Q: What does DFT-LDA give for alpha-PbO2 (remark: doubtful: it relaxed to a cell whose proportions differ from the given one's by over 8%)?
A: The average volume per atom is 13.1 Å³/atom.
In experiments on it, the volume is 13.49 Å³/atom (diffraction).

Q: What does DFT (PBE) give for Tb3Al (#221)?
A: The D(E) averaged from about 0.2 eV below to about 0.2 eV above E_F is 4.189 states/eV per atom, the mean Fermi speed is 0.785 10⁵ m/s, the spin polarisation in the vicinity of the Fermi level is -72.31 % and the maximum spin magnetic moment on a single atom is 5.741 Bohr magnetons.

Task: estimate the DFT (PBE) result for PdNi3GeSi (#51) (at 6 GPa).
Answer: maximum first-shell bond length around palladium 2.778 Å and volumetric change -3.206 %

Task: estimate the r2SCAN+D3(BJ) result for trigonal Se.
Answer: average volume per atom 27.0 Å³/atom
Measurements on it find a volume of 27.10 Å³/atom (diffraction).

Q: What does DFT (PBEsol) give for K2BaGeO4 (#82)?
A: The effective mass of electrons is 0.44 m0.

Q: What does DFT (PBE) give for corundum V2O3 (#167) (shear strain of +3% between the [11-20] and [1-100] directions)?
A: The calculated band gap E_g is 0.00 eV.
Measurements on unstrained V2O3 (monoclinic, antiferromagnetic insulator, C2/c) find a band gap of 0.75 eV (single crystal, optical conductivity).

Task: estimate the DFT (PBEsol) result for MnZnTe2 (#160) (remark: not the ground state).
Answer: maximum spin magnetic moment on a single atom 4.119 Bohr magnetons and energy difference ΔE with respect to the P-3m1 phase -86.87 meV/atom

Task: estimate the non-SCC DFTB (tight binding) result for alpha-cristobalite SiO2 (#92) (under uniaxial strain of -1.5% in the [001] direction, other dimensions fixed).
Answer: lowest optical phonon frequency at Γ (imaginary shown as negative) 46.06 cm-1

Task: estimate the DFT-LDA result for CsYCdSe3 (#63) (shear strain of +2.4% between the [010] and [001] directions).
Answer: calculated min. direct gap 2.115 eV
In the lab, CsYCdSe3 (Cmcm) shows an optical gap of 2.54 eV (for light along the 11.1 Å axis, at an unstated temperature, by optical absorption, on a single crystal).

Task: estimate the MACE-MPA-0 (machine-learned potential) result for ε-Ti2N (P42/mnm) (-1.6% biaxial strain in the (001) plane).
Answer: average volume per atom 12.0 Å³/atom
When unstrained Ti2N (P42/mnm) is measured, the volume is 12.37 Å³/atom (diffraction).

Task: estimate the DFT (PBEsol) result for Hf3N2 (#160) (under biaxial strain of +0.75% in the (0001) plane).
Answer: D(E) averaged from about 0.2 eV below to about 0.2 eV above E_F 0.620 states/eV per atom, elastic strain energy 1.948 meV/atom and avg. in-plane stress (+ = tension) 2.842 GPa

Q: What does DFT (PBE) give for CdHgSeTe (#156)?
A: The average volume per atom is 33.8 Å³/atom.

Task: estimate the vdW-DF-cx result for Ba2TiSnO6 (#123).
Answer: calculated min. direct gap 2.467 eV

Task: estimate the DFT (PBE) result for Mn6RuPtN2 (P4/mmm) (+1.5% biaxial strain in the (001) plane, other dimensions held) (remark: doubtful).
Answer: magnetic moment 1.18 Bohr magnetons per atom

Task: estimate the PET-MAD-S 1.6 (machine-learned potential) result for KLi2BN2 (I4/mmm) (+1.5% biaxial strain in the (110) plane).
Answer: elastic strain energy 2.356 meV/atom and avg. in-plane stress (+ = tension) 2.142 GPa

Q: What does DFT-LDA give for Bi5AsSe3Te3 (P3m1)?
A: The average volume per atom is 29.3 Å³/atom.